LuNi (Pnma): theory against experiment

Formation energy. Calculations give -0.323 eV/atom with r2SCAN0, -0.442 eV/atom with hybrid DFT (HSE06), -0.504 eV/atom with DFT-LDA, -0.478 eV/atom with DFT (PBEsol), -0.481 eV/atom with OFR2, -0.45 eV/atom with AM05, -0.438 eV/atom with r2SCAN+D4, -0.453 eV/atom with DFT (r2SCAN), -0.49 eV/atom with DFT (PBE), -0.448 eV/atom with revPBE+D3, -0.501 eV/atom with BEEF-vdW, with its ensemble's spread, -0.439 eV/atom with PBE0, -0.515 eV/atom with optB86b-vdW and -0.44 eV/atom with RPA, on the r2SCAN structure. In the lab it is -95 kJ/mol, or -0.49 eV per atom (formation enthalpy, give or take 0.023, by high-temperature direct synthesis calorimetry).